{"compound": "Y2GeO5", "space_group": "Pnma", "system": "temperature: 300", "method": "HSE06 hybrid DFT", "BTE-calculated κ_latt in the direction of easiest heat flow at 300 K (DFT-HSE06) [W m⁻¹ K⁻¹]": 11.35, "κL,avg (300 K, isotopically pure, BTE, HSE06) [W m⁻¹ K⁻¹]": 8.18, "Γ_4ph/Γ_total of heat-carrying modes (300 K, BTE, HSE06) [%]": 2.8, "mean free path above which phonons carry half of the heat at 300 K (Boltzmann transport, HSE06) [nm]": 70.4, "aa component of the lattice thermal conductivity tensor at 300 K (phonon Boltzmann equation, DFT-HSE06) [W m⁻¹ K⁻¹]": 6.79, "lattice contribution to the thermal conductivity along b at 300 K (Boltzmann transport, HSE06 hybrid functional) [W m⁻¹ K⁻¹]": 11.35}
{"compound": "Rb5Li8Mg6H8F17", "space_group": "Cmmm", "method": "r²SCAN+rVV10", "ΔEf [eV/atom]": -2.47}
{"compound": "columbite-type MgV2O6", "system": "temperature: 300", "method": "HSE06 hybrid DFT", "BTE-calculated κ_latt in the direction of easiest heat flow at 300 K (DFT-HSE06) [W m⁻¹ K⁻¹]": 5.26, "κL,avg (300 K, isotopically pure, BTE, HSE06) [W m⁻¹ K⁻¹]": 3.79, "Γ_4ph/Γ_total of heat-carrying modes (300 K, BTE, HSE06) [%]": 6.8, "mean free path above which phonons carry half of the heat at 300 K (Boltzmann transport, HSE06) [nm]": 11.0, "aa component of the lattice thermal conductivity tensor at 300 K (phonon Boltzmann equation, DFT-HSE06) [W m⁻¹ K⁻¹]": 3.14, "lattice contribution to the thermal conductivity along b at 300 K (Boltzmann transport, HSE06 hybrid functional) [W m⁻¹ K⁻¹]": 2.84}
{"compound": "GdBiTi2O7", "space_group": "P21", "system": "temperature: 300", "method": "Boltzmann equation in r²SCAN+U", "remark": "without scattering by spins", "average κ_lat (r2SCAN+U, 300 K) [W m⁻¹ K⁻¹]": 1.61, "smallest principal value of the lattice thermal conductivity tensor at 300 K from the Boltzmann transport equation with r²SCAN+U [W m⁻¹ K⁻¹]": 1.19, "lattice thermal conductivity anisotropy κ_max/κ_min at 300 K (r2SCAN+U, BTE)": 1.77}
{"compound": "CaSnO3", "space_group": "R-3", "method": "HSE06 hybrid DFT", "calculated bandgap [eV]": 4.85, "observed": "band gap = 4.4 eV (powder, optical absorption)"}
{"compound": "PHF4", "space_group": "Cmcm", "method": "r²SCAN+rVV10", "volume per atom [Å³/atom]": 12.4}
{"compound": "ZrW2N4", "space_group": "Cc", "method": "r2SCAN meta-GGA", "net magnetization [μB/atom]": 0.00}
{"compound": "IrAgPb2", "space_group": "Fm-3m", "method": "r2SCAN meta-GGA", "calculated density [g/cm3]": 14.13, "formation energy ΔEcp relative to the most competing phases [meV atom⁻¹]": 381, "crystal binding energy relative to isolated atoms [eV/atom]": 3.53, "D(EF) [per eV per atom]": 0.60}
{"compound": "KCr3S3", "space_group": "P63/m", "method": "r2SCAN meta-GGA", "net magnetization [μB/atom]": 0.00}
{"compound": "Hg5S4O14", "space_group": "C2", "method": "HSE06 hybrid DFT", "calculated direct gap Eg^dir [eV]": 2.47, "calculated Eg (with SOC) [eV]": 2.49}
{"compound": "c-Zr3N4", "space_group": "I-43d", "method": "G0W0 from r²SCAN (with r²SCAN's spin-orbit coupling added)", "calculated lowest direct energy gap at the G0W0 level including spin–orbit interaction [eV]": 1.45, "calculated G0W0+SOC direct–fundamental gap difference [eV]": 0.00}
{"compound": "CeV4O12", "space_group": "I41/acd", "method": "r2SCAN meta-GGA", "calculated density [g/cm3]": 3.40, "formation energy ΔEcp relative to the most competing phases [meV atom⁻¹]": -17, "crystal binding energy relative to isolated atoms [eV/atom]": 6.05}